First-principles data

With HSEsol, we obtain for chalcopyrite ZnSiAs2 (space group I-42d) a calculated bandgap energy of 1.66 eV. Experimentally, it has a band gap of 1.7 eV (chalcopyrite, 298 K). With DFT (r2SCAN), we obtain for LiZn2AlSe4 (space group I-42m, tetragonal) a lattice thermal conductivity along the a axis at room temperature from the Boltzmann transport equation with r2SCAN of 10.53 W/(m K), a κL along b at room temperature (r2SCAN, phonon BTE) of 10.53 W/(m K), a κL,c(300 K) from DFT (r2SCAN) + phonon BTE of 11.46 W/(m K), a mean free path above which phonons carry half of the heat at room temperature (Boltzmann transport, r²SCAN) of 136.1 nm, a κL (avg., isotopically pure, 300 K, r2SCAN-BTE) of 11.41 W/(m K) and a r2SCAN BTE 4ph share of heat-carrying phonon scattering at room temperature of 14.8 %. With PBEsol+U, on the structure from r2SCAN+U, of the electrons alone, at long wavelengths, we obtain for Fe5(PO4)4 (space group P-1) a n_max − n_min of 0.114 and a refractive index (RI) of 1.954. Calculations on NiSn(BO3)2 (space group R-3, rhombohedral) with r2SCAN+U yield a shear modulus of 92 GPa and a Young's modulus (Y) of 236 GPa. Calculations on Y5Si4 (space group Cmce, orthorhombic) with DFT (r2SCAN) yield a heat of formation of -0.83 eV per atom. Calculations on RhO2 (space group Pa-3) with DFT (r2SCAN) yield a density ρ of 7.89 g cm⁻³, a formation energy ΔEcp relative to the most competing phases of 56 meV atom⁻¹, a cohesive energy per atom of 4.59 eV per atom and a N(EF) of 0.33 per eV per atom. In the lab, RhO2 (P42/mnm) shows a density of 7.2 g/cm³. Calculations on the (10-10) surface of Sc3AlN2 (space group P63/mmc) with DFT (r2SCAN) yield a vacuum work function of 3.09 eV. Calculations on La3GaSe6 (space group Cmc21, orthorhombic) with DFT (r2SCAN) yield a high-frequency dielectric constant ε∞ (r2SCAN) of 6.63. With DFT (r2SCAN), we obtain for TiCu3(021) (space group Pmmn, orthorhombic) a vacuum work function of 4.42 eV. Calculations on HfRhSi(201) (space group Pnma, orthorhombic) with DFT (r2SCAN) yield a vacuum work function of 4.11 eV. Calculations on Cu11O2(AsO4)6 (space group P-1, triclinic) with r2SCAN+U yield a calculated smallest direct gap of 1.51 eV and a bandgap calculated with spin–orbit coupling (SOC) of 1.50 eV. With DFT (r2SCAN), we obtain for the (100) surface of Cr3Te4 (space group C2/m) a vacuum work function of 5.23 eV. In the lab, Cr3Te4 (C2/m) shows a work function of 5.49 eV (film, 7 nm, synchrotron photoemission). Calculations on Cu2CdSiS4 (space group I-42m, tetragonal) with r2SCANh yield a calculated smallest direct gap of 2.15 eV, a bandgap calculated with spin–orbit coupling (SOC) of 2.13 eV, a density ρ of 4.30 g cm⁻³ and a formation energy ΔEcp relative to the most competing phases of -27 meV atom⁻¹. Measurements on Cu2CdSiS4 (orthorhombic, Pmn21) find a band gap of 2.45 eV and a density of 4.27 g/cm³ (X-ray density). With DFT (r2SCAN), we obtain for MnNi4 (space group Cmmm, orthorhombic) a shear modulus of 100 GPa and a Young's modulus (Y) of 256 GPa. Measurements on MnNi4 (alloy, Fm-3m) find a Young's modulus of 191 GPa (nanoindentation). Calculations on 4H-PbI2 with r2SCAN+rVV10 yield a lattice thermal conductivity along the a axis at room temperature from the Boltzmann transport equation with r2SCAN of 0.86 W/(m K), a κL along b at room temperature (r2SCAN, phonon BTE) of 0.86 W/(m K), a κL,c(300 K) from DFT (r2SCAN) + phonon BTE of 0.38 W/(m K), a mean free path above which phonons carry half of the heat at room temperature (Boltzmann transport, r²SCAN) of 11.7 nm, a κL (avg., isotopically pure, 300 K, r2SCAN-BTE) of 0.70 W/(m K) and a r2SCAN BTE 4ph share of heat-carrying phonon scattering at room temperature of 20.9 %. With Boltzmann equation in PET-MAD, on a structure that the potential relaxed and DFT didn't, we obtain for La3Ga5O12 (space group Ia-3d, cubic) (temperature: 300) a relative weight of the Wigner coherence term in κ_lat at room temperature (BTE with an ML interatomic potential) of 11.59 %, a 4ph share of the total scattering rate of heat-carrying phonons at room temperature (phonon BTE with an ML potential) of 2.3 %, a phonon mean free path at which the normalized cumulative κL reaches 0.5 (BTE with an MLFF, T = 300 K) of 206.4 nm, a κL along a at room temperature (MLIP, BTE) of 6.83 W/(m K), a lattice thermal conductivity along the b axis at room temperature from the Boltzmann transport equation with a machine-learning potential of 6.83 W/(m K) and a κL along c at room temperature (MLIP-BTE) of 6.83 W/(m K).